Simulation summary

Crystal	Space group	Theory	Volume [Å³/atom]	experiment
monoclinic Eu2(SO4)3	C2	r2SCAN meta-GGA	18.2	-
monoclinic KNaCoO3	P21	r2SCAN+rVV10	15.7	-
trigonal CsBa2InPa2O9	P-3m1	r2SCAN meta-GGA	16.6	-
orthorhombic V5SnC3	Pmn21	DFT (PBE)	11.7	-
RbLaCu2O4	P4/mmm	r2SCAN meta-GGA	14.7	-
orthorhombic AgAu(CN)2	Immm	r2SCAN meta-GGA	17.1	-
cubic Cs2HgZnF6	Fm-3m	r2SCAN+rVV10	16.6	-
rhombohedral Co(ClO4)2	R-3	r2SCAN+rVV10	12.5	-
ScCo3BeB	P6/mmm	DFT (PBE)	10.9	-
CrReO4	C2/m	r2SCAN+rVV10	10.2	volume 10.23 Å³/atom (diffraction)
hexagonal Ba3Bi3CrO3	P63/mmc	r2SCAN meta-GGA	26.6	-
tetragonal Ti2TaCo6Ge3	I4/mmm	r2SCAN meta-GGA	12.7	-
cubic Cu4WS5	F-43m	r2SCANh	23.9	-
rhombohedral Sr2AlSbO6	R-3	r2SCAN meta-GGA	11.7	-
RbTiCl3	Cmcm	r2SCAN+rVV10	25.4	-
hexagonal LaCo3Ni2	P6/mmm	r2SCAN meta-GGA	14.3	-